Simulation summary

Q: What does GLLB-SC give for Na2PtH4 in I4/mmm (-1.5% biaxial strain in the (100) plane)?
A: The calculated lowest direct band-gap energy E_dir is 5.398 eV.

Task: estimate the HSE06@PBE result for 4H-tin disulfide.
Answer: calculated lowest direct band-gap energy E_dir 2.207 eV
Experiment gives SnS2 (P-3m1) a smallest direct gap of 2.88 eV (optical measurement).

Q: What does PBE give for ordered Sc0.5In0.5N in Cm (-2.4% uniaxial strain along [100])?
A: The calculated lowest direct band-gap energy E_dir is 1.031 eV.

Task: estimate the GFN1-xTB (tight binding) result for titanium dioxide (TiO2) in Fd-3m (+1.2% biaxial strain in the (001) plane).
Answer: calculated lowest direct band-gap energy E_dir 3.136 eV
Measurements on unstrained TiO2 (anatase, I41/amd) find a smallest direct gap of 3.5 eV.

Task: estimate the PBE+D3(BJ) result for Mg2AsI in R3m.
Answer: calculated lowest direct band-gap energy E_dir 0.815 eV

Task: estimate the GW (G0W0@PBE) result for MgZnHfSnO6 in R3.
Answer: calculated lowest direct band-gap energy E_dir 5.006 eV

Task: estimate the HSEsol result for Sr2SnTiO6 in P4/mmm.
Answer: calculated lowest direct band-gap energy E_dir 3.700 eV

Task: estimate the rVV10 result for PbTi2SiO8 in P3m1.
Answer: calculated lowest direct band-gap energy E_dir 1.602 eV